Simulation summary

We ran PET-MAD-S 1.6 (machine-learned potential) on HfWN2 (Ama2) and found that its average volume per atom is 10.9 Å^3/atom.
When rhombohedral antimony (R-3m) is calculated with vdW-DF2 (remark: doubtful: it relaxed to a cell whose proportions differ from the given one's by over 8%), the average volume per atom is 38.4 Å^3/atom. In experiments on Sb (R-3m), the volume is 30.21 Å³/atom (299 K, diffraction).
We ran RPBE on InCuSn2 (Pmma) and found that its average volume per atom is 25.8 Å^3/atom.
We ran optB88-vdW on LaRhGe3 (I4mm) (+1.5% biaxial strain in the (110) plane) and found that its average volume per atom is 21.3 Å^3/atom.
When GeSi8C3 (Cm) is calculated with rev-vdW-DF2, the average volume per atom is 16.2 Å^3/atom.
We ran GGA-PBEsol on ordered Ge0.25Si0.75O2 (C2) and found that its average volume per atom is 14.8 Å^3/atom.
When RuAl5Cu (P-6m2) is calculated with GGA-PBE (remark: doubtful: the k-mesh, or the interpolation on it, may be too coarse), the average volume per atom is 15.2 Å^3/atom.
We ran MACE-MPA-0 (machine-learned potential) on NaLiTa2Se6 (R3) and found that its average volume per atom is 24.0 Å^3/atom.
When SrPbTi2O6 (P4mm) is calculated with MACE-MPA-0 (machine-learned potential), the average volume per atom is 12.7 Å^3/atom.
When InScO3 (R3c) (at 5 GPa) is calculated with CHGNet 0.3.0 (machine-learned potential), the average volume per atom is 12.2 Å^3/atom.
When Ga2AsBi (P-4m2) (-1.5% biaxial strain in the (110) plane) is calculated with r²SCAN, the average volume per atom is 26.7 Å^3/atom.
When Pt2ZnCoO4 (P2/m) (-3% biaxial strain in the (100) plane) is calculated with GGA-PBE, the average volume per atom is 10.9 Å^3/atom.
We ran GGA-PBE on TiHfCSi (R3m) (at 6 GPa) and found that its average volume per atom is 14.0 Å^3/atom.
We ran SCAN on rock-salt tin telluride and found that its average volume per atom is 31.7 Å^3/atom. In experiments on it, the volume is 31.45 Å³/atom (diffraction).
When Na4IrO4 (I4/m) (at 15 GPa) is calculated with GGA-PBEsol, the average volume per atom is 11.1 Å^3/atom.
We ran LDA on orthorhombic molybdenum trioxide and found that its average volume per atom is 11.9 Å^3/atom. Measurements on MoO3 (Pnma) find a volume of 12.68 Å³/atom (diffraction).
We ran MACE-MPA-0 (machine-learned potential) on W3MoO12 (P4) and found that its average volume per atom is 14.4 Å^3/atom.
We ran GGA-PBE on K2NaAlAs2 (Ibam) and found that its average volume per atom is 28.0 Å^3/atom.
When T′-La2PdO4 is calculated with CHGNet 0.3.0 (machine-learned potential), the average volume per atom is 15.1 Å^3/atom. Measurements on La2PdO4 (I4/mmm) find a volume of 14.82 Å³/atom (diffraction).
When WMoN2Cl2 (P-6m2) (at 5 GPa) is calculated with r²SCAN+rVV10, the average volume per atom is 13.2 Å^3/atom.
We ran GGA-PBEsol on Mo6C5 (C2/m) (+1% uniaxial strain along [100]) and found that its average volume per atom is 11.1 Å^3/atom.
When LuTaO4 (P-4m2) is calculated with revPBE, the average volume per atom is 11.7 Å^3/atom. Experimentally, LuTaO4 (P2/c) has a volume of 11.92 Å³/atom (diffraction).
We ran r²SCAN+D3(BJ) on In3GaTe4 (P3m1) (-3% biaxial strain in the (0001) plane) and found that its average volume per atom is 33.1 Å^3/atom.
When RuCo2TiSi8 (P4/mmm) is calculated with GGA-PBEsol, the average volume per atom is 13.9 Å^3/atom.
We ran SevenNet-l3i5 (machine-learned potential) on cubic GeTiO3 and found that its average volume per atom is 11.7 Å^3/atom.
We ran GGA-PBEsol on β-ThNi2P2 (+0.75% biaxial strain in the (100) plane) and found that its average volume per atom is 14.8 Å^3/atom.
When Mo2SSe2Te (P3m1) (P3m1 order with 23% unlike pairs) is calculated with r²SCAN+D3(BJ), the average volume per atom is 20.9 Å^3/atom.
We ran GGA-PBE on HfSiC2 (P63mc) and found that its average volume per atom is 13.3 Å^3/atom.
When thortveitite-type indium disilicate (+1.2% uniaxial strain along [100]) is calculated with PBE+D3, the average volume per atom is 12.4 Å^3/atom. Measurements on unstrained In2Si2O7 (C2/m) find a volume of 11.89 Å³/atom (300 K, diffraction).
When rhodium (at 12 GPa) is calculated with MEAM (force field), the average volume per atom is 13.2 Å^3/atom. Experiment gives Rh (Fm-3m) at ambient pressure a volume of 13.75 Å³/atom (diffraction).
We ran PET-OMAD-S (machine-learned potential) on Pt7Au (Fm-3m) and found that its average volume per atom is 15.2 Å^3/atom.
We ran GGA-PBEsol on Mn2Fe3 (Fmmm) (-2.4% uniaxial strain along [010]) and found that its average volume per atom is 10.6 Å^3/atom.